Simulation summary

formula & symmetry & case & expt. & method & remark & result \\
\hline
1T-titanium(IV) selenide & - & Nb_{Ti} defect, doped at 1 in 9, biaxially strained by -3.6% in the (0001) plane & - & PBE+D3(BJ) & - & lattice parameter a 3.357 Å; c lattice constant 6.029 Å; mean dopant-site bond length (CN = 6) 2.563 Å; atomic volume change ΔΩ/Ω_0 0.496 % \\
ordered PtNiGe0.5Si1.5 & Pm & V_{Si} (q = 0) defect (next to 4 Ni, 2 Pt and 2 Si), 32 atoms/cell & - & DFT-PBEsol & - & electronic density of states near the Fermi level (within about 0.4 eV) 0.269 states/eV per atom \\
MgZnO2 & R-3m & (11-20) surface, 6.1 Å film & - & DFT (LDA) & - & VBM depth below vacuum 5.07 eV \\
GeSb2Se4 & R-3m & Sb_{i} (q = 0) defect, 28-atom supercell, elemental reference states & - & DFT-PBEsol & - & defect formation energy 1.80 eV \\
scheelite-type lead(II) tungstate & I4_1/a & - & optical gap 4.3 eV (exciton peak from polarized reflectivity) & HSE06@PBE & - & calculated electronic band gap 4.72 eV \\
ordered Cd0.5Zn0.5O & R3m & V_{Zn} (q = 0) defect, 28 atoms/cell & - & PBE+D3 & doubtful: the moment doesn't fit the electron count, so bands are partly filled on this k-mesh & net spin magnetization integrated over the cell 1.516 μ_B; maximum spin magnetic moment on a single atom 0.176 μ_B \\
NaLiPtH4 & I-4m2 & - & - & DFT-r2SCAN & - & incompressibility 30 GPa \\
Rh2CoNiTi2Al2 & Cmmm & - & - & DFT-PBEsol & - & mean separation ⟨d⟩ between titanium and its 8 closest neighbors 2.573 Å \\
CoNiB & Ima2 & - & - & PET-OMat-S (machine-learned potential) & without LO-TO splitting & highest Γ-point phonon frequency 505 1/cm \\
Y2Sc2InN5 & C2/m & - & - & PET-OMat-S+D3(BJ) (machine-learned potential) & without LO-TO splitting & highest Γ-point phonon frequency 589 1/cm \\
hexagonal zinc monoselenide & - & N_{Se} defect, site fraction 1/18 & - & DFT-PBEsol & - & lattice parameter a 3.923 Å; c lattice constant 6.455 Å; mean dopant-site bond length (CN = 4) 1.951 Å; atomic volume change ΔΩ/Ω_0 -3.603 % \\
ordered InP0.5Sb0.5 & P3m1 & In_{Sb} (q = 0) defect (site 2 of 2), 32-atom supercell, elemental reference states & - & DFT-PBEsol & doubtful & defect formation energy 0.83 eV \\
ordered Hf0.5Zr0.25Ti0.25N & P-1 & S_{N} defect (next to 3 Hf, 1 Ti and 2 Zr), site fraction 1/16 & - & DFT-r2SCAN & - & lattice parameter a 3.210 Å; b 5.544 Å; c lattice constant 5.549 Å; mean dopant-site bond length (CN = 6) 2.449 Å; atomic volume change ΔΩ/Ω_0 3.139 % \\
rutile GeO2 & P42/mnm & (001) surface, 5.8 Å film & - & DFT-PBE & - & VBM depth below vacuum 8.11 eV \\
trigonal tellurium & - & - & a = 4.46 Å (trigonal) & PBE+D3(BJ) & - & lattice parameter a 4.311 Å; c lattice constant 5.975 Å \\
ordered In0.5Al0.5N & R3m & (11-20) surface, 5.0 Å thick & - & DFT-PBE & - & ⟨d_NN⟩ 1.910 Å; film thickness t from the outermost nuclear positions 3.670 Å; minimum atomic pair distance r_min 1.821 Å \\